Formula	Symmetry	System	Theory	Remark	Magnetic moment [μB/atom]	experiment
MoReTe4	P-6m2	-	DFT (PBE)	-	0.1	-
cesium vanadium tungsten oxide (Cs2VW5O18)	Cmmm, No. 65	-	r2SCAN meta-GGA	-	0.0	-
VPt3	Pm-3m	-1.5% biaxial strain in the (111) plane, other dimensions held	r2SCAN meta-GGA	-	0.3	unstrained VPt3 (Cu3Au type, Pm-3m): saturation moment per atom 0.0253 μB (atomically ordered)
rubidium potassium iron fluoride (Rb2KFeF6)	Fm-3m, No. 225	-	DFT (PBE)	-	0.5	-
NaMnOF3	P21, No. 4	-	PBE+U	-	0.5	-
BaFe2HfO6	P4/mmm	-	revPBE	doubtful	0.5	-
Co	Im-3m	-	DFT (PBE)	-	1.7	saturation moment per atom 1.41 μB (bcc)
Fe-Co-Ni compound Fe2CoNi	P4/mmm, No. 123	-	DFT (PBEsol)	-	1.9	-
NaNiGe2O6	C2/c, No. 15	-	PBE+U	-	0.1	-
FeBC	P63mc, No. 186	under biaxial strain of +1% in the (11-20) plane	DFT (PBE)	-	0.9	-
Mo-Li compound MoLi7	Fm-3m, No. 225	-	WC	-	0.4	-
vanadium sulfide (VS2)	-	isolated sheet, in-plane ε_xx = ε_yy = +3%	DFT (PBE)	-	0.3	-
LiMnAsO4	Pnma, No. 62	-	r2SCAN meta-GGA	-	0.0	-
cadmium manganese telluride (CdMnTe2)	P4/mmm, No. 123	in the CdZnTe2 lattice	DFT (PBE)	-	1.2	-
sodium manganese zinc fluoride (Na2MnZnF6)	P4/mmm, No. 123	-	r2SCAN meta-GGA	-	0.0	-
Ca3LuNiO6	R-3c	-	r2SCAN meta-GGA	-	0.1	-
tetragonal SrRuO3	I4/mcm, No. 140	-	DFT (PBEsol)	-	0.3	SrRuO3 (Pnma): net moment 0.324 μB/atom (roughly, extrapolated to 0 K, by SQUID magnetometry, on a single crystal)
strontium copper manganese arsenide (SrCuMnAs2)	I-4m2, No. 119	-	DFT (PBEsol)	-	0.7	-
lanthanum yttrium nickel boride (LaYNi8B2)	P6/mmm, No. 191	-	DFT (PBE)	-	0.0	-
NdGa3	Pm-3m	-0.8% biaxial strain in the (001) plane	r²SCAN+rVV10	-	0.0	-
vanadium nickel silicide (VNiSi)	F-43m, No. 216	under biaxial strain of +4.5% in the (111) plane	DFT (PBEsol)	-	0.3	-
BaSrMn2O6	P4/mmm	-	DFT (PBE)	not the ground state	0.6	-
MnFeP2S6	-	isolated sheet	r2SCAN meta-GGA	-	0.9	-
calcite-type TiBO3	R-3c	-	DFT (PBE)	-	0.2	-